Calculated properties

| compound | symmetry | system | method | remark | result | measured |
|---|---|---|---|---|---|---|
| beta-copper(I) gallium oxide | - | biaxially strained by -1.6% in the (010) plane | PBEsol | - | volume 11.5 Å³ per atom | unstrained CuGaO2 (Pna21): volume = 11.90 Å³/atom (293 K, diffraction) |
| Al2 Co2 Fe1 Ru1 Ti2 | P-4m2 | - | PBEsol+DMFT | - | largest screened d-shell local moment in the paramagnetic phase 0.072 Bohr magnetons; largest instantaneous d-shell moment m_inst 1.618 Bohr magnetons | - |
| potassium tetrathioarsenate (K3AsS4) | I-42m | - | r2SCAN | doubtful | directionally averaged hole effective mass (harmonic mean) 5.542 m₀ | - |
| Fe2 Ge2 U1 | I4/mmm | - | BEEF-vdW | doubtful: the cell isn't fully relaxed | magnetic moment 0.29 μB per atom | - |
| Al1 C1 N1 Nb1 | P-6m2 | - | r2SCAN | - | electronic density of states near the Fermi level (within about 0.2 eV) 0.372 states/eV per atom | - |
| scheelite-type LuVO4 | I41/a | +2.4% uniaxial strain along [100], other dimensions held | r2SCAN | doubtful | directionally averaged hole effective mass (harmonic mean) 2.183 m₀ | - |
| Al1 Hf1 Ir2 | Fm-3m | - | HSE06 | - | electronic density of states near the Fermi level (within about 0.2 eV) 0.721 states/eV per atom; mean magnitude of the group velocity on the Fermi surface 4.009 10⁵ m/s | - |
| SrZrFe4Ge4 | C2/m | - | MACE-MPA-0 (machine-learned potential) | doubtful: it relaxed to a cell whose proportions differ from the given one's by over 8% | Voigt–Reuss–Hill shear modulus 43.06 GPa; modulus of elasticity (Hill average) 110.4 GPa; ν_H 0.281; longitudinal sound speed in the polycrystalline material 4.494 km s⁻¹; transverse elastic wave velocity in the polycrystal 2.479 km s⁻¹; Debye temperature Θ_D from the average sound velocity 323.6 K | - |
| Ag1 Cu1 Ni8 Sn2 | P3m1 | - | AM05 | doubtful: it includes the strain energy of another functional's geometry | formation energy per atom -0.01 eV per atom | - |
| Al1 Mn3 Ta2 | Cmmm | - | PET-OMat-S (machine-learned potential) | without LO-TO splitting | top zone-centre optical mode 351 1/cm | - |
| Li1 Na1 Nb2 Se4 | P-3m1 | - | r2SCAN | - | formation energy per atom -1.22 eV per atom | - |
| W1 Zr8 | I4/mmm | - | HSE06 | - | electronic density of states near the Fermi level (within about 0.2 eV) 1.262 states/eV per atom | - |